Task: estimate the DFT (r2SCAN) result for NiV$_{3}$O$_{6}$ [R-3].
Answer: cell volume per atom 9.8 Å³ per atom

Task: estimate the DFT (r2SCAN) result for Y$_{7}$Ir$_{16}$O$_{45}$(BO$_{3}$) [P31m].
Answer: cell volume per atom 12.4 Å³ per atom

Task: estimate the DFT (r2SCAN) result for Mo4GaSi7 [Pm].
Answer: cell volume per atom 14.3 Å³ per atom

Task: estimate the DFT (r2SCAN) result for Hf$_{3}$Cu$_{2}$Ag [P4/nmm].
Answer: cell volume per atom 17.7 Å³ per atom

Q: What does DFT (r2SCAN) give for K$_{2}$W$_{3}$S$_{4}$ [Pm-3m]?
A: The cell volume per atom is 22.1 Å³ per atom.

Q: What does r²SCAN+rVV10 give for Cs2MgH4 [I4/mmm]?
A: The cell volume per atom is 18.9 Å³ per atom.
Measurements on Cs2MgH4 (Pnma) find a volume of 23.59 Å³/atom (diffraction).

Q: What does DFT (r2SCAN) give for ThAu$_{2}$TlAl [P4/nmm]?
A: The cell volume per atom is 22.2 Å³ per atom.

Q: What does DFT (r2SCAN) give for ZrWMo [Imma]?
A: The cell volume per atom is 18.4 Å³ per atom.

Q: What does DFT (r2SCAN) give for CrSnSbO$_{6}$ [P4$_{2}$nm]?
A: The cell volume per atom is 11.2 Å³ per atom.

Q: What does DFT-LDA give for Nb$_{2}$N$_{3}$ [Pnma]?
A: The cell volume per atom is 9.6 Å³ per atom.

Q: What does vdW-DF-cx give for LiCdAlF$_{6}$ [P6$_{3}$22]?
A: The cell volume per atom is 11.6 Å³ per atom.

Task: estimate the DFT (r2SCAN) result for YRh$_{2}$P$_{2}$ [I4/mmm].
Answer: cell volume per atom 15.4 Å³ per atom